Computed values

HISS gives Zr5TaRu8Ga2 (#10) (+2.4% equibiaxial strain in (100)) a calculated band gap of 0.00 eV.
PET-OMat-S (machine-learned potential) gives Sc4RhCo2Zn (#166) (remark: without LO-TO splitting) a maximum zone-center phonon frequency (no LO-TO splitting) of 260 1/cm.
GGA-PBEsol gives BaCrF6 (Fm-3m) a D(E) averaged from about 0.2 eV below to about 0.2 eV above E_F of 0.997 states/eV per atom, a spin polarization ratio near the Fermi energy of 100 %, a shear modulus (VRH average) of 15.46 GPa, an aggregate Young's modulus Y (VRH) of 41.69 GPa, a single-crystal elastic constant C11 of 114.0 GPa and a single-crystal elastic constant C12 of 11.84 GPa.
PET-OMAD-S (machine-learned potential) gives TaW5Mo4 (P4/mmm) (+1.5% biaxial strain in the (001) plane) an E_strain of 9.424 meV atom⁻¹ and an average in-plane stress (tensile positive) of 6.326 GPa.
optB88-vdW predicts that BaMgZnGa2 (#22) (remark: doubtful: it includes the strain energy of another functional's geometry) has a ΔE_f of -0.42 eV per atom.
PET-OMAD-S (machine-learned potential) gives Sr2Pd2Ag (#71) a shear modulus (VRH average) of 23.78 GPa, an aggregate Young's modulus Y (VRH) of 62.88 GPa, a ν_H of 0.322, a longitudinal sound velocity v_l (polycrystalline) of 3.598 km s⁻¹, a shear sound speed (polycrystalline) of 1.843 km s⁻¹ and a Debye temperature from elastic constants of 214.5 K.
TM predicts that Co7Al (#225) (+2.25% equibiaxial strain in (001)) has a magnetization M of 1.33 μB per atom.
PBEsol+D3 predicts that InGaMgO4 (#160) has an atomic volume of 11.8 Å³/atom.
HSE gives AuBiOSe (P4/nmm) a calculated minimum vertical band gap of 0.999 eV.
MACE-MPA-0 (machine-learned potential) predicts that Ca3MgC6 (#6) (remark: doubtful: it relaxed to a cell whose proportions differ from the given one's by over 8%) has a ΔE_f of -0.08 eV per atom.
r²SCAN gives Ta3V3N10 (#38) (-0.5% equibiaxial strain in (001)) a lattice parameter a of 9.914 angstrom, a unit-cell parameter b of 3.816 angstrom, a lattice parameter c of 9.906 angstrom, a density of 7.406 g/cm³, an average nearest-neighbour interatomic distance of 1.905 angstrom and a minimum distance from Ta to its nearest neighbors of 1.985 angstrom.
r2SCAN+D3(BJ) predicts that Cs2CdTiO4 (I-4) has a ΔE_f of -2.28 eV per atom.
GGA-PBEsol predicts that W2Ir4CuNi (#129) (-1.5% equibiaxial strain in (001)) has a D(E) averaged from about 0.4 eV below to about 0.4 eV above E_F of 0.681 states/eV per atom, an E_strain of 8.071 meV atom⁻¹ and an average in-plane stress (tensile positive) of -6.476 GPa.
PBEsol+SOC predicts that FeF2 (#139) has a D(E) averaged from about 0.4 eV below to about 0.4 eV above E_F of 0.922 states/eV per atom, a highest spin magnetic moment among all atomic sites of 3.639 μ_B and a largest absolute orbital contribution to an atom's magnetic moment of 0.094 μ_B. Measurements on FeF2 (P42/mnm) find an ordered moment of 4.05 μB (for Fe, at a low temperature).
GGA-PBEsol gives ZrRh6Al (#123) (+1% equibiaxial strain in (001)) an atomic volume of 14.3 Å³/atom.
r2SCAN+rVV10 gives CH3BCl5NSi (#11) a directional harmonic mean hole mass ⟨1/m_h*⟩⁻¹ of 2.860 m_e.
r²SCAN gives Ir6Cu3AlIn2 (#12) a bulk modulus K of 218 GPa.
HSE gives Mg2Cd3Te5 (#119) a single-crystal elastic constant C33 of 49.36 GPa, a single-crystal elastic constant C44 of 19.59 GPa, a ν_H of 0.336, a longitudinal sound velocity v_l (polycrystalline) of 3.423 km s⁻¹, a shear sound speed (polycrystalline) of 1.703 km s⁻¹ and a Debye temperature from elastic constants of 174.5 K.
r²SCAN predicts that NbTi2SiC4 (#156) has a calculated band gap of 0.00 eV.
GGA-PBEsol gives Hg7S6Te (#166) a D(E) averaged from about 0.4 eV below to about 0.4 eV above E_F of 0.385 states/eV per atom.
BEEF-vdW predicts that La2Co4SiGeN2 (#38) (spin-unpolarized) has a D(E) averaged from about 0.4 eV below to about 0.4 eV above E_F of 0.860 states/eV per atom.
r²SCAN gives Cd5S2SeTe2 (#166) a ΔE_f of -0.53 eV per atom.
SCAN predicts that MoCu (R-3m) has a calculated band gap of 0.00 eV.
MACE-MPA-0 (machine-learned potential) gives NiCuAl (#74) (remark: without LO-TO splitting) a maximum zone-center phonon frequency (no LO-TO splitting) of 398 1/cm.
r²SCAN gives Cd3ZnTe2Se2 (#6) (P1 chemical order, 58% hetero-pairs) (remark: doubtful: it includes the strain energy of another functional's geometry) a ΔE vs. C2 order of 6.605 meV atom⁻¹.
r²SCAN predicts that Mg3CdPbO6 (#160) has a ΔE_f of -1.81 eV per atom.
HSE12s predicts that LiLa2CuO2S2 (#115) has an atomic volume of 17.1 Å³/atom.
LDA gives CaCu2O3 (#59) (-1% equibiaxial strain in (001)) a D(E) averaged from about 0.4 eV below to about 0.4 eV above E_F of 0.275 states/eV per atom.
GW (G0W0@r2SCAN) predicts that In2O3 (#12) (+1.5% equibiaxial strain in (001)) has a calculated minimum vertical band gap of 1.734 eV. In experiments on unstrained In2O3 (cubic, Ia-3), the band gap is 2.8 eV.
GGA-PBEsol gives Mg2Zn4SeTe5 (#156) a single-crystal elastic constant C33 of 87.03 GPa, a single-crystal elastic constant C44 of 13.36 GPa, a ν_H of 0.329, a longitudinal sound velocity v_l (polycrystalline) of 3.753 km s⁻¹, a shear sound speed (polycrystalline) of 1.893 km s⁻¹ and a Debye temperature from elastic constants of 206.8 K.
LDA predicts that Rb2NaNF6 (#225) (remark: doubtful) has a directional harmonic mean hole mass ⟨1/m_h*⟩⁻¹ of 6.183 m_e.
PBEsol+DMFT predicts that PdPtBi2O8 (#10) (-1% equibiaxial strain in (100)) has a largest unscreened (instantaneous) d-shell local moment of 1.142 μ_B.